- Ba2AlRuO6 [Fm-3m, no. 225]: r²SCAN shear modulus of elasticity 104 GPa, Young modulus 260 GPa, transverse contraction ratio 0.25, calculated density 6.73 g/cm³, bulk modulus of elasticity 175 GPa, universal anisotropy index A^U 0.50
- Y4SnGeTe2 [I-4m2]: r2SCAN+rVV10 shear modulus of elasticity 40.0 GPa, Young modulus 99.0 GPa, transverse contraction ratio 0.24, calculated density 5.84 g/cm³, bulk modulus of elasticity 62.6 GPa, universal anisotropy index A^U 1.1
- MgCo2(PO4)2F2 [P-1, no. 2]: r2SCAN+U shear modulus of elasticity 60.2 GPa, Young modulus 149 GPa, transverse contraction ratio 0.24, calculated density 3.58 g/cm³, bulk modulus of elasticity 91.8 GPa, universal anisotropy index A^U 0.69
- MgCu2Ga [P63/mmc, no. 194]: r²SCAN shear modulus of elasticity 59.0 GPa, Young modulus 147 GPa, transverse contraction ratio 0.25, calculated density 6.26 g/cm³, bulk modulus of elasticity 95.9 GPa, universal anisotropy index A^U 0.10
- caesium ozonide [P21/c, no. 14]: r²SCAN shear modulus of elasticity 7.0 GPa, Young modulus 18.4 GPa, transverse contraction ratio 0.31, calculated density 3.67 g/cm³, bulk modulus of elasticity 15.1 GPa, universal anisotropy index A^U 0.54
- Y5Cu4Ag [P4/mmm, no. 123]: r²SCAN shear modulus of elasticity 35.6 GPa, Young modulus 92.1 GPa, transverse contraction ratio 0.29, calculated density 6.26 g/cm³, bulk modulus of elasticity 74.2 GPa, universal anisotropy index A^U 0.00
- Na2SnGe2O6(OH)2 [P-1, no. 2]: r²SCAN shear modulus of elasticity 37.0 GPa, Young modulus 93.0 GPa, transverse contraction ratio 0.26, calculated density 4.15 g/cm³, bulk modulus of elasticity 62.2 GPa, universal anisotropy index A^U 0.42 [experiment: density = 4.24 g/cm³ (single crystal, X-ray density)]
- Na6Cu9(PO4)8 [P-1, no. 2]: r²SCAN shear modulus of elasticity 37.3 GPa, Young modulus 94.5 GPa, transverse contraction ratio 0.27, calculated density 3.89 g/cm³, bulk modulus of elasticity 63.9 GPa, universal anisotropy index A^U 0.52
- V3Pd7 [C2/m, no. 12]: r²SCAN shear modulus of elasticity 77.9 GPa, Young modulus 204 GPa, transverse contraction ratio 0.31, calculated density 10.2 g/cm³, bulk modulus of elasticity 175 GPa, universal anisotropy index A^U 0.75
- Ta3Cr8In [P3m1]: r²SCAN shear modulus of elasticity 90.7 GPa, Young modulus 242 GPa, transverse contraction ratio 0.33, calculated density 10.8 g/cm³, bulk modulus of elasticity 239 GPa, universal anisotropy index A^U 0.13
- MnGaAlO4 [Cmcm]: r2SCAN+U shear modulus of elasticity 52.2 GPa, Young modulus 140 GPa, transverse contraction ratio 0.34, calculated density 4.54 g/cm³, bulk modulus of elasticity 147 GPa, universal anisotropy index A^U 2.0
- C14 Laves phase ThMn2: r²SCAN shear modulus of elasticity 49.0 GPa, Young modulus 116 GPa, transverse contraction ratio 0.18, calculated density 9.25 g/cm³, bulk modulus of elasticity 60.9 GPa, universal anisotropy index A^U 0.03
- Ba4In2O [I41/amd, no. 141]: r²SCAN shear modulus of elasticity 17.7 GPa, Young modulus 44.8 GPa, transverse contraction ratio 0.27, calculated density 5.64 g/cm³, bulk modulus of elasticity 32.2 GPa, universal anisotropy index A^U 0.14
- iron monosilicide [P21/c, no. 14]: r²SCAN shear modulus of elasticity 119 GPa, Young modulus 296 GPa, transverse contraction ratio 0.24, calculated density 6.36 g/cm³, bulk modulus of elasticity 187 GPa, universal anisotropy index A^U 0.24 [experiment: FeSi (B20, P213): bulk modulus = 176 GPa (single crystal, single-crystal X-ray diffraction); FeSi (P213): shear modulus = 116.5 GPa (ultrasonic interferometry with synchrotron X-rays), Young's modulus = 310 GPa, density = 6.1 g/cm³ (300 K)]
- TiTa2V2B6 [Cmmm, no. 65]: r²SCAN shear modulus of elasticity 239 GPa, Young modulus 559 GPa, transverse contraction ratio 0.17, calculated density 8.96 g/cm³, bulk modulus of elasticity 284 GPa, universal anisotropy index A^U 0.06
- cubic LiRhO2: r²SCAN shear modulus of elasticity 51.2 GPa, Young modulus 136 GPa, transverse contraction ratio 0.33, calculated density 6.18 g/cm³, bulk modulus of elasticity 133 GPa, universal anisotropy index A^U 0.80
- Mn2RhTe6 [P-31m, no. 162]: r2SCAN+rVV10 shear modulus of elasticity 17.3 GPa, Young modulus 45.3 GPa, transverse contraction ratio 0.31, calculated density 7.03 g/cm³, bulk modulus of elasticity 37.4 GPa, universal anisotropy index A^U 1.8
- double perovskite Lu2NiMnO6: r2SCAN+U shear modulus of elasticity 95.6 GPa, Young modulus 248 GPa, transverse contraction ratio 0.30, calculated density 8.83 g/cm³, bulk modulus of elasticity 200 GPa, universal anisotropy index A^U 0.13
- Ta4Au [Fmmm, no. 69]: r²SCAN shear modulus of elasticity 49.6 GPa, Young modulus 137 GPa, transverse contraction ratio 0.39, calculated density 17.2 g/cm³, bulk modulus of elasticity 198 GPa, universal anisotropy index A^U 1.7
- PdPt2Au [R-3m, no. 166]: r²SCAN shear modulus of elasticity 53.2 GPa, Young modulus 148 GPa, transverse contraction ratio 0.39, calculated density 18.3 g/cm³, bulk modulus of elasticity 217 GPa, universal anisotropy index A^U 1.1
- Ba5NbN4F2 [Amm2, no. 38]: r²SCAN shear modulus of elasticity 22.3 GPa, Young modulus 59.4 GPa, transverse contraction ratio 0.33, calculated density 5.54 g/cm³, bulk modulus of elasticity 59.0 GPa, universal anisotropy index A^U 0.52
- Mg5Zn [Pmma, no. 51]: r²SCAN shear modulus of elasticity 20.7 GPa, Young modulus 53.6 GPa, transverse contraction ratio 0.29, calculated density 2.47 g/cm³, bulk modulus of elasticity 43.1 GPa, universal anisotropy index A^U 0.33
- Y4NiZn3 [P4/mmm]: r²SCAN shear modulus of elasticity 35.5 GPa, Young modulus 91.1 GPa, transverse contraction ratio 0.28, calculated density 5.84 g/cm³, bulk modulus of elasticity 69.9 GPa, universal anisotropy index A^U 0.14
- YBi2RuO8 [Cmmm]: r²SCAN shear modulus of elasticity 63.2 GPa, Young modulus 165 GPa, transverse contraction ratio 0.31, calculated density 7.37 g/cm³, bulk modulus of elasticity 139 GPa, universal anisotropy index A^U 2.0